DFT results

With PET-OMAD-S (machine-learned potential), we obtain for Al2O3 [No. 160] (-3% (0001) biaxial strain) a volume of 9 Å³/atom. Experimentally, unstrained Al2O3 (R-3c) has a volume of 8.50 Å³/atom (diffraction). With DFT-PBE, we obtain for ordered Ge2.5Si0.5N4 [No. 216] a volume of 10 Å³/atom. Calculations on TaZr3Si2Ge2 [Pm] with vdW-DF-cx yield a density of states within about 0.2 eV of the Fermi level of 0.426 states/eV per atom. With GFN1-xTB (tight binding), we obtain for BN [No. 187] (-2.4% (0001) biaxial strain) (remark: without LO-TO splitting) a highest zone-center phonon frequency of 1405 cm-1. Experiment gives unstrained BN (hexagonal, AA' stacking, P63/mmc) a highest zone-centre phonon of 1367 cm⁻¹ (infrared spectroscopy). With GFN1-xTB (tight binding), we obtain for ordered Ga0.75Al0.25As [No. 156] (+2.4% uniaxial strain parallel to [0001]) a lowest optical phonon at the zone centre (negative if imaginary) of 40.20 cm⁻¹. With DFT-PBE, we obtain for AuCu2Co [F-43m] a net magnetic moment of 0.4 μB/atom. Calculations on a 2D form of ordered Sn0.5Si0.5SSe (lattice fixed to that of SnGeS2Se2) with DFT-PBE yield a mean distance to the nearest neighbour of 2.468 Å, a height between the outermost atoms of 2.916 Å and a mean distance from the Si site to its 6 nearest neighbours of 2.470 Å. Calculations on Li2NbBiO6 [No. 146] with SevenNet-0 (machine-learned potential) yield a lowest optical phonon at the zone centre (negative if imaginary) of 99.80 cm⁻¹. Calculations on HfVTe4 [No. 10] with DFT-r2SCAN yield a net magnetic moment of 0.2 μB/atom. Calculations on GePbCSn [P3m1] with DFT-PBE yield a volume of 23 Å³/atom. Calculations on Ni2Cu3Al2 [No. 160] with PET-OMat-S (machine-learned potential) yield a bulk modulus of 134 GPa. With DFT-r2SCAN, we obtain for ZrSe [No. 194] a density of states within about 0.2 eV of the Fermi level of 0.310 states/eV per atom and a mean Fermi velocity of 4.631 10⁵ m/s. Calculations on Sn2CSi5 [No. 35] (-1% uniaxial strain parallel to [100]) with DFT-PBEsol yield a lattice constant a of 7.468 Å, a lattice constant b of 7.761 Å, a lattice constant c of 5.557 Å, a density of 4.019 g/cm³, a mean distance to the nearest neighbour of 2.194 Å and a shortest distance from C to its first shell of neighbours of 1.972 Å. Calculations on Sr3ZrTi2O9 [P4/mmm] (+1.6% biaxial strain in the (001) plane) with MACE-MPA-0 (machine-learned potential) yield a volume of 13 Å³/atom. With DFT-PBE, we obtain for FePt3Co2 [No. 47] (remark: doubtful: the average over energy may be far from the value at the Fermi level itself, and can even change the other way) a density of states within about 0.4 eV of the Fermi level of 1.072 states/eV per atom and a spin polarisation near the Fermi level of -55.89 %. Calculations on ZnSnO2 [No. 6] with DFT-PBEsol yield a volume of 16 Å³/atom. Calculations on B2 CoAl [No. 221] (lattice fixed to that of CoFe) with CHGNet 0.3.0 (machine-learned potential) yield a longitudinal speed of sound in a polycrystal of 6.670 km/s, a transverse speed of sound in a polycrystal of 3.213 km/s and an elastic Debye temperature of 477.9 K. Measurements on unstrained CoAl (Pm-3m) find a Debye temperature of 630 K (calorimetric, adiabatic low-temperature calorimetry). Calculations on Mg2Pb [P-3m1] with EAM (force field) (remark: doubtful: it relaxed to a cell whose proportions differ from the given one's by over 8%) yield an elastic constant C44 of 12.87 GPa, a Poisson's ratio (Hill average) of 0.340, a longitudinal speed of sound in a polycrystal of 3.153 km/s, a transverse speed of sound in a polycrystal of 1.553 km/s and an elastic Debye temperature of 176.8 K. In experiments on Mg2Pb (Fm-3m), the Poisson's ratio is 0.21 and the Debye temperature is 244 K (300 K). Calculations on ordered Zr0.5Ti0.5N [No. 65] (under biaxial strain of +1% in the (010) plane, other dimensions fixed) with DFT-r2SCAN yield a mean distance to the nearest neighbour of 2.178 Å, a shortest distance from Ti to its first shell of neighbours of 2.123 Å and a longest distance from Ti to its first shell of neighbours of 2.257 Å. With DFT-PBE, we obtain for PdNiGe [No. 129] a volume of 14 Å³/atom. Calculations on ScGa2AlO6 [R3] with GW (G0W0@PBE) yield a computed smallest direct gap of 5.578 eV. Calculations on Mo2Ru3 [R-3m] (+2% biaxial strain in the (10-10) plane, other dimensions held) with PW91 yield a density of states within about 0.2 eV of the Fermi level of 1.291 states/eV per atom. Calculations on CuVTeSe [No. 25] with DFT-PBEsol yield a net magnetic moment of 0.5 μB/atom. Calculations on BaCu2SnSe4 [No. 40] (-3% (001) biaxial strain) with DFT-PBE yield an energy relative to the unstrained cell of 12.09 meV/atom and a mean in-plane stress, positive in tension of -2.372 GPa. With GFN1-xTB (tight binding), we obtain for TiWS3Se [P3m1] a bulk modulus of 60 GPa. Calculations on AlCu [No. 187] (+2% uniaxial strain parallel to [1-100]) with DFT-r2SCAN yield a density of states within about 0.2 eV of the Fermi level of 0.224 states/eV per atom and a mean Fermi velocity of 8.763 10⁵ m/s. With DFT-r2SCAN, we obtain for ordered Hf0.5Ti0.5O2 [No. 123] a volume of 10 Å³/atom. With DFT-PBEsol, we obtain for Ta3Si4C5Ge2 [No. 8] a density of states within about 0.4 eV of the Fermi level of 0.258 states/eV per atom. Calculations on cassiterite (SnO2) (-3% axial strain along [001] at fixed cross-section) with DFT-PBEsol (remark: doubtful) yield a lowest optical phonon at the zone centre (negative if imaginary) of 70.83 cm⁻¹. Calculations on Fe3AlO6 [No. 146] (-1.6% uniaxial strain parallel to [0001]) with rigid-ion Morse (force field) yield a volume of 9 Å³/atom. With DFT (LDA), we obtain for anatase HfO2 a density of 8.563 g/cm³, a mean distance to the nearest neighbour of 2.040 Å, a lattice constant a of 3.956 Å, a lattice constant c of 10.43 Å and a mean distance from the Hf site to its 6 nearest neighbours of 2.063 Å. As measured, HfO2 (tetragonal, P42/nmc) has a density of 10 g/cm³. Calculations on W2Rh2C [No. 166] (-0.75% (0001) biaxial strain) with PET-OMAD-S (machine-learned potential) yield a volume of 13 Å³/atom.